DFT results

formula & symmetry & case & method & remark & net spin moment [μB per atom] & expt. \\
\hline
Mn3CuO4 & R-3m & - & DFT (PBE) & - & 1.66 & - \\
EuBa$_{3}$F$_{8}$ & P4mm & - & PBE+U & - & 0.58 & - \\
CdCl2-type cobaltous chloride & - & -1.6% uniaxial strain parallel to [11$\bar{2}$0] & PBE+rVV10L & - & 1.00 & - \\
D022 GaMn$_{3}$ & I4/mmm & +3% strain along [100], no Poisson relaxation & DFT (PBEsol) & - & 0.40 & unstrained GaMn3 (tetragonal D0_22, I4/mmm): saturation moment per atom = 0.25 μB (approximate value) \\
NiRbSiO$_{4}$ & Pna2$_{1}$ & - & PBE+U & - & 0.00 & - \\
Bi2FeAlO6 & R3 & - & DFT (r2SCAN) & not the ground state & 0.50 & - \\
Al$_{2}$Fe$_{3}$Mo$_{3}$C$_{2}$ & P$\bar{4}$m2 & pressurized to 2 GPa & LAK & - & 0.77 & - \\
FeCrO$_{4}$ (ferrous chromate) & - & nanosheet, in-plane uniaxial ε = +3%, ⊥ shortest lattice translation & DFT (PBE) & - & 0.68 & - \\
TiHf2NbO8 & P2 & - & DFT (PBE) & - & 0.07 & - \\
InAu$_{2}$Eu$_{2}$ & P4/mbm & - & PBE+U & - & 2.90 & - \\
Pt$_{2}$CoFe & Pmmm & - & revPBE & - & 1.39 & - \\
VLi$_{2}$Se$_{2}$ & I222 & - & DFT (r2SCAN) & - & 0.60 & - \\
Na2YV5O15 & Cmmm & - & PBE+U & - & 0.00 & - \\
Ni$_{6}$CoFe$_{7}$ & P4/mmm & +2.4% strain along [001], no Poisson relaxation & DFT (PBEsol) & - & 1.61 & - \\
Heusler SnCoCu$_{2}$ & - & pressurized to 4 GPa & LDA (VWN) & - & 0.16 & - \\
Ba2NiWO6 & Fm-3m & - & DFT (r2SCAN) & - & 0.00 & - \\
CoFe$_{3}$B$_{2}$ & Fmm2 & +2.4% strain along [010], no Poisson relaxation & DFT (PBE) & - & 1.12 & - \\
MoCoSr$_{2}$O$_{6}$ & Fm$\bar{3}$m & pressurized to 4.5 GPa & DFT (PBE) & doubtful & 0.13 & - \\
Ni$_{4}$N (tetranickel nitride) & Pm$\bar{3}$m & -1% (110) biaxial strain & DFT (r2SCAN) & - & 0.37 & - \\
VTi$_{2}$HfO$_{8}$ & Pmmm & -2% uniaxial strain parallel to [001] & DFT (PBEsol) & - & 0.08 & - \\
VSiC$_{2}$ & P3m1 & FM ordering & DFT (r2SCAN) & - & 0.24 & - \\
FeMnLa$_{2}$O$_{6}$ & P4/mmm & - & DFT (PBE) & - & 0.65 & - \\
Pt$_{2}$TiLa & Fm$\bar{3}$m & - & DFT (PBEsol) & not the ground state & 0.27 & - \\
NiPtMnFe$_{3}$ & P4mm & -2.25% (001) biaxial strain & DFT (PBEsol) & doubtful & 0.98 & - \\
BiNiO3 & P-1 & - & DFT (r2SCAN) & - & 0.00 & - \\
W$_{2}$VKO$_{9}$ & Cmmm & - & DFT (r2SCAN) & - & 0.00 & - \\
MnBi2Se2Te2 & R3m & -2% biaxial strain in the (0001) plane & rev-vdW-DF2 & - & 0.71 & - \\
Cr$_{4}$FeMgO$_{8}$ & Imm2 & +0.75% uniaxial strain parallel to [100] & DFT (r2SCAN) & - & 0.29 & - \\
Fe$_{3}$C (triiron carbide) & Pnma & - & DFT (PBEsol) & - & 1.30 & saturation moment per atom = 1.2 μB (cementite, 291 K, average per Fe atom at 18 C) \\
Cu$_{2}$EuGeS$_{4}$ & P3$_{1}$21 & - & PBE+U & - & 0.88 & - \\
CrVBr$_{6}$ & - & nanosheet, constrained to the VCrCl$_{6}$ lattice & DFT (PBEsol) & - & 0.62 & - \\
Cr$_{2}$Te$_{3}$ (dichromium tritelluride) & R$\bar{3}$ & - & DFT (r2SCAN) & - & 1.21 & Cr2Te3 (P-31c): net moment = 0.8 μB/atom (from magnetisation measurements) \\